Computed values

HSE06 run on NbW3 [Immm], at 8 GPa finished: volume = 15.8 Å^3/atom
LDA run on AgSn2Te3 [Immm], +1% uniaxial strain along [010] finished: volume = 27.7 Å^3/atom
SCAN run on B1 vanadium carbide finished: volume = 8.8 Å^3/atom; vs expt.: volume 9.14 Å³/atom (diffraction)
r2SCAN run on trigonal Hf3VP4 [P3m1, no. 156] finished: volume = 17.2 Å^3/atom
PBEsol run on trigonal Mg2Cd2SSe3 [P3m1, no. 156], under biaxial strain of -1% in the (11-20) plane finished: volume = 26.0 Å^3/atom
SevenNet-l3i5 (machine-learned potential) run on cubic Cr2Rh [Fd-3m, no. 227] finished: volume = 12.8 Å^3/atom
PET-OMat-S (machine-learned potential) run on cristobalite-type aluminum phosphate [I-4, no. 82], under biaxial strain of -3% in the (001) plane finished: volume = 15.4 Å^3/atom; vs expt.: unstrained AlPO4 (P3221): volume 12.88 Å³/atom (298 K, diffraction)
WC run on cubic CdZrCu4 [F-43m, no. 216] finished: volume = 14.1 Å^3/atom
SCAN+rVV10 run on tetragonal Ni3Zn [P4/mmm, no. 123] finished: volume = 10.8 Å^3/atom
LDA run on cubic HfRhPdSn [F-43m, no. 216] finished: volume = 16.6 Å^3/atom
PBEsol run on cubic lead(IV) sulfide (PbS2) [Fd-3m, no. 227] finished: volume = 25.7 Å^3/atom
PBEsol run on LiTaIrGa [F-43m] finished: volume = 14.1 Å^3/atom